Simulation summary

HSEsol predicts that monoclinic MnAu5Ag4 (P2/m, monoclinic) (remark: not the ground state) has a net magnetic moment μ of 0.5 μB per atom. LDA gives orthorhombic NiCo (Pmma, orthorhombic) (at p = 10 GPa) a net magnetic moment μ of 1.1 μB per atom. In experiments on Co0.5Ni0.5 (alloy, Fm-3m) at ambient pressure, the saturation moment per atom is 1.14 μB. LDA (VWN) predicts that tetragonal CuCoY2 (P4/mmm, tetragonal) (remark: not the ground state) has a net magnetic moment μ of 0.1 μB per atom. LDA gives tetragonal Al2Fe2Y (I4/mmm, tetragonal) (moments aligned ferromagnetically) a net magnetic moment μ of 0.3 μB per atom. r²SCAN predicts that cubic vanadium(IV) oxide (VO2) (Pa-3, cubic) has a net magnetic moment μ of 0.3 μB per atom. r²SCAN predicts that rhombohedral Fe8TiHf3 (R3m, rhombohedral) (-1.5% biaxial strain parallel to (10-10)) (remark: doubtful) has a net magnetic moment μ of 1.2 μB per atom. r2SCAN+rVV10 predicts that orthorhombic NiPt2Fe3Mn2 (Pmm2, orthorhombic) (at p = 9 GPa) (remark: not the ground state) has a net magnetic moment μ of 2.3 μB per atom. r²SCAN gives orthorhombic Ag3Rh3Ru2 (Pmm2, orthorhombic) a net magnetic moment μ of 0.6 μB per atom. TASK gives orthorhombic Ga2Al2Co2Mn (Fmm2, orthorhombic) a net magnetic moment μ of 0.5 μB per atom. PBEsol predicts that RbH3Cu2S2O10 (C2/m) (remark: not the ground state) has a net magnetic moment μ of 0.1 μB per atom. PBEsol gives MnB (Cmcm) (+1% biaxial strain in the (001) plane) a net magnetic moment μ of 0.8 μB per atom. In experiments on unstrained MnB (Cmcm), the saturation moment per atom is 0.77 μB (10 K, vibrating-sample magnetometry). LDA+U predicts that orthorhombic ErSeBr (Pmmn, orthorhombic) (remark: not the ground state) has a net magnetic moment μ of 1.0 μB per atom. r²SCAN predicts that orthorhombic Cu3Ti2 (Cmcm, orthorhombic) (+3% shear, axes [001] and [100]) has a net magnetic moment μ of 0.3 μB per atom. r²SCAN gives orthorhombic Pt6PdFe5 (Immm, orthorhombic) a net magnetic moment μ of 1.6 μB per atom. LDA gives trigonal Ga2Co2Se5 (P-3m1, trigonal) (at p = 4.5 GPa) a net magnetic moment μ of 0.1 μB per atom. r²SCAN predicts that tetragonal Ni8Pd2CoMn (I4mm, tetragonal) has a net magnetic moment μ of 1.0 μB per atom.